DFT results

LDA predicts that Bi2Ni3Sn2(0 0 1) surface in C2/m (10.4 Å slab) has an electronic density of states near the Fermi level (within about 0.2 eV) of 0.560 states/eV per atom.
AM05 predicts that B20 manganese silicide has an electronic density of states near the Fermi level (within about 0.2 eV) of 0.754 states/eV per atom, a spin polarization P close to the Fermi level of -26.16 % and a largest local magnetic moment (spin contribution) of 0.912 Bohr magnetons. As measured, it has an ordered moment of 0.4 μB (cubic B20, for Mn, 0 K).
PBEsol gives the (100) surface of CoCu4 in C2/m (3.7 Å film) an electronic density of states near the Fermi level (within about 0.2 eV) of 0.861 states/eV per atom, a spin polarization P close to the Fermi level of -62.19 % and a largest local magnetic moment (spin contribution) of 1.773 Bohr magnetons.
PBEsol gives Ga2NaZn2(1 0 0) surface in I4/mmm (7.9 Å slab) an electronic density of states near the Fermi level (within about 0.2 eV) of 0.478 states/eV per atom.
PBE predicts that a (010) thin film of titanium monosilicide (thickness ~8 Å, Hf replacing the outermost Ti atoms) has an electronic density of states near the Fermi level (within about 0.2 eV) of 0.648 states/eV per atom.
PBEsol predicts that the (111) surface of L12 Fe3Ni in Pm-3m (8.0 Å film) has an electronic density of states near the Fermi level (within about 0.2 eV) of 1.259 states/eV per atom, a spin polarization P close to the Fermi level of -25.87 % and a largest local magnetic moment (spin contribution) of 2.601 Bohr magnetons.
RPBE gives TiMoC in P3m1 an electronic density of states near the Fermi level (within about 0.2 eV) of 0.612 states/eV per atom and an average band velocity magnitude at EF of 1.984 10⁵ m/s.
PBE predicts that Heusler Co2SnTi (remark: doubtful) has an electronic density of states near the Fermi level (within about 0.2 eV) of 0.299 states/eV per atom.
PBEsol gives NiSi2 in Fm-3m an electronic density of states near the Fermi level (within about 0.2 eV) of 0.297 states/eV per atom and an average band velocity magnitude at EF of 6.581 10⁵ m/s.
PBE predicts that a (100) thin film of germanium(IV) oxide (thickness ~11 Å, Te replacing the outermost O atoms) has an electronic density of states near the Fermi level (within about 0.2 eV) of 0.216 states/eV per atom.
LDA predicts that the (001) surface of SrN2 in I4/mmm (12.6 Å film) has an electronic density of states near the Fermi level (within about 0.2 eV) of 0.494 states/eV per atom.
PBEsol predicts that CHfN2Ti2(0 1 0) surface in Imm2 (8.7 Å slab) has an electronic density of states near the Fermi level (within about 0.2 eV) of 0.280 states/eV per atom.
r2SCAN+D3(BJ) gives a two-dimensional structure of PtTe in R-3m (1L) an electronic density of states near the Fermi level (within about 0.2 eV) of 0.512 states/eV per atom.
PBE predicts that beta-niobium subnitride(11-20) surface in P-31m (5.2 Å slab) has an electronic density of states near the Fermi level (within about 0.2 eV) of 0.893 states/eV per atom.
rVV10 gives FeB-type HfSi in Pnma an electronic density of states near the Fermi level (within about 0.2 eV) of 0.230 states/eV per atom.
r2SCAN gives 211 MAX phase AlCNb2(10-10) surface (8.1 Å slab) an electronic density of states near the Fermi level (within about 0.2 eV) of 0.605 states/eV per atom.